## ordered CuIn0.5Ga0.5Se2 (I-4)
r²SCAN+D3(BJ) results
computed electronic band gap: 1.46 eV

## CdP2 (Pna21), -1% uniaxial strain along [010]
evGW0@r²SCAN results
computed min. direct gap: 2.551 eV
measured: unstrained CdP2 (P43212): band gap 2.02 eV (single crystal, 293 K)

## AuCu4Sn (F-43m)
r²SCAN results
ρ_calc: 11.17 g cm⁻³
mean nearest-neighbor separation: 2.604 angstrom
a-axis lattice constant: 6.972 angstrom
Au-site bond length averaged over the 16 nearest neighbours: 2.922 angstrom

## ordered Cd0.25Zn0.75S0.25Te0.75 (R3m)
PET-MAD-S 1.6 (machine-learned potential) results
ΔH_f: -0.64 eV/atom

## Ga2CuHf (P4/mmm)
HSE results
θ_D from the mean sound velocity: 356.6 K

## HgZn2S2Te (P3m1)
GGA-PBEsol results
remark: doubtful
κ_ph ∥ c at 300 K: 1.800 W/(m K)

## Ti3Se5S (P31m)
r²SCAN+D3(BJ) results
ΔH_f: -1.35 eV/atom

## Mo2TiReTe8 (Pmm2)
r²SCAN+rVV10 results
density of states within about 0.4 eV of the Fermi energy: 0.471 states/eV per atom
degree of spin polarisation around E_F: 9.66 %
maximum site-projected spin moment: 0.475 μB

## ordered SnSe1.75S0.25 (R3m)
r²SCAN+rVV10 results
CBM effective mass: 0.33 m_e

## IrBaF6 (R-3m), (11-20) in-plane biaxial strain of +0.75%
SevenNet-l3i5 (machine-learned potential) results
ΔE vs. the undeformed cell: 0.442 meV/atom
average of the two in-plane principal stresses (tension taken as positive): 0.580 GPa

## CdLiCsO2 (P3m1)
MS-PBEl results
CBM effective mass: 0.30 m_e

## InAu2Ni (P4/mmm), fixed PdAu2In cell
HSEsol results
net magnetization: 0.07 Bohr magnetons per atom

## PtPN (P213)
GGA-PBEsol results
v_L (polycrystal): 6.204 km/s
shear sound speed (polycrystalline): 3.520 km/s
θ_D from the mean sound velocity: 507.7 K

## LuAs2O4Cl (P4/mmm)
PBEsol+D3 results
remark: doubtful: it includes the strain energy of another functional's geometry
ΔH_f: -1.86 eV/atom

## MoHfS3Te (P3m1), under 2 GPa
r²SCAN+D3(BJ) results
lowest Γ-point phonon frequency excluding acoustic modes (imaginary reported as negative): 28.13 cm⁻¹

## Mo2P3 (P-6m2), (0001) in-plane biaxial strain of +2.25%
DFT-LDA results
cell volume per atom: 15.5 Å^3/atom

## PdCu5Ti2 (I4/mmm)
GGA-PBEsol results
density of states within about 0.4 eV of the Fermi energy: 1.351 states/eV per atom
degree of spin polarisation around E_F: 8.51 %
arithmetic mean of the Voigt and Reuss shear moduli: 36.89 GPa
E_VRH: 102.6 GPa
highest Gamma-point phonon wavenumber of the calculated cell: 243.1 cm⁻¹
maximum site-projected spin moment: 0.329 μB

## scheelite-type WBaO4 (I41/a)
GGA-PBEsol results
cell volume per atom: 16.4 Å^3/atom

## CaAgSeI (R-3m)
HSE06+D3 results
cell volume per atom: 29.6 Å^3/atom

## SiP (P63/mmc)
RPA@r²SCAN results
E − E(R-3m): 321.7 meV/atom

## NbTaSrBa3O9 (P3m1)
MACE-MPA-0 (machine-learned potential) results
ΔH_f: -3.06 eV/atom

## YBi3O4Se2 (Amm2), -1% biaxial strain in the (001) plane
GGA-PBEsol results
remark: without LO-TO splitting
highest phonon wavenumber at q = 0 (without LO–TO splitting): 530 cm⁻¹

## LaBrClI (Pm), sheared by +1.12% between the [100] and [010] axes
GGA-PBEsol results
ΔE vs. the undeformed cell: 0.264 meV/atom
shear stress: 0.246 GPa

## Mg2CaP2 (P-3m1), uniaxial strain ε = -1.2% along [0001]
PBEsol+D3(BJ) results
cell volume per atom: 20.4 Å^3/atom

## AsPO2F6 (P-1), at 4 GPa
HSE06+D3(BJ) results
remark: without LO-TO splitting
highest phonon wavenumber at q = 0 (without LO–TO splitting): 1234 cm⁻¹

## AlGa2P2As (P-3m1), under 4.5 GPa
r²SCAN results
lowest Γ-point phonon frequency excluding acoustic modes (imaginary reported as negative): 72.86 cm⁻¹

## ZnCaLi2Rb2Se4 (C222), sheared by +3.38% between the [010] and [001] axes
r²SCAN results
mean nearest-neighbor separation: 2.757 angstrom
shortest Se–neighbor distance in the first coordination shell: 2.497 angstrom
longest Se–neighbour distance in the first coordination sphere: 2.780 angstrom

## AgO (P42/mmc)
HSE results
lowest Γ-point phonon frequency excluding acoustic modes (imaginary reported as negative): 120.8 cm⁻¹

## Ta4NiIr7 (C2/m), +2% biaxial strain in the (001) plane
HSE results
density of states within about 0.4 eV of the Fermi energy: 0.362 states/eV per atom
ΔE vs. the undeformed cell: 18.63 meV/atom
average of the two in-plane principal stresses (tension taken as positive): 9.749 GPa

## Hg4SeTe3 (P-4m2)
GGA-PBEsol results
bulk elastic modulus: 44 GPa

## AgCsO2 (Pmmm)
SevenNet-l3i5+D3(BJ) (machine-learned potential) results
lowest Γ-point phonon frequency excluding acoustic modes (imaginary reported as negative): 55.99 cm⁻¹

## Ag2ZnSiSTe3 (Cm)
GGA-PBEsol results
θ_D from the mean sound velocity: 195.4 K